Q: What does DFT-r2SCAN give for orthorhombic PbZn₂O₄ (lead zinc oxide) (Cmmm, no. 65)?
A: The volumetric mass density is 7.77 g/cc, the energy above the convex hull of competing phases is 220 meV/atom and the cohesion energy is 3.58 eV/atom.

Task: estimate the r²SCANh result for tetragonal LiBaIn₂Cl₅ (lithium barium indium chloride) (P-42m, no. 111).
Answer: calculated band gap Eg 3.8 eV

Q: What does r²SCAN+U give for rhombohedral NiGeF₆ (R-3, no. 148)?
A: The calculated direct gap Eg^dir is 5.30 eV.

Task: estimate the r²SCAN+rVV10 result for CuPd2Br2Cl4 (P-1).
Answer: formation energy per atom -0.6 eV/atom

Q: What does DFT-r2SCAN give for orthorhombic LaBC₅ (Cmcm, no. 63)?
A: The rigidity modulus is 78 GPa and the Young's modulus is 201 GPa.

Q: What does DFT-r2SCAN give for tetragonal Be₄ReN₅ (beryllium rhenium nitride) (I-4, no. 82)?
A: The volumetric mass density is 5.58 g/cc, the energy above the convex hull of competing phases is 43 meV/atom and the cohesion energy is 5.45 eV/atom.

Task: estimate the HSEsol result for tetragonal CaTiN₂ (calcium titanium nitride) (I-42d, no. 122).
Answer: calculated band gap Eg 3.8 eV

Q: What does r²SCAN+rVV10 give for orthorhombic MgPtBr₆ (magnesium platinum bromide) (Pnn2, no. 34)?
A: The mean atomic volume is 27 Å³/atom.

Q: What does r²SCAN+rVV10 give for monoclinic Ta₃SiTe₆ (Pc, no. 7)?
A: The net magnetic moment μ is 0.0 Bohr magnetons per atom.

Task: estimate the r²SCAN+rVV10 result for monoclinic AlCsAs₂S₅ (C2, no. 5).
Answer: formation energy per atom -0.8 eV/atom

Q: What does DFT-r2SCAN give for cubic Cs₂HgPdCl₆ (cesium mercury palladium chloride) (Fm-3m, no. 225)?
A: The mean atomic volume is 28 Å³/atom.
In the lab, Cs2HgPdCl6 (I4/mmm) shows a volume of 30.03 Å³/atom (diffraction).

Q: What does DFT-PBE give for monoclinic CsScSn₂S₆ (cesium scandium tin sulfide) (C2/m, no. 12)?
A: The net magnetic moment μ is 0.0 Bohr magnetons per atom.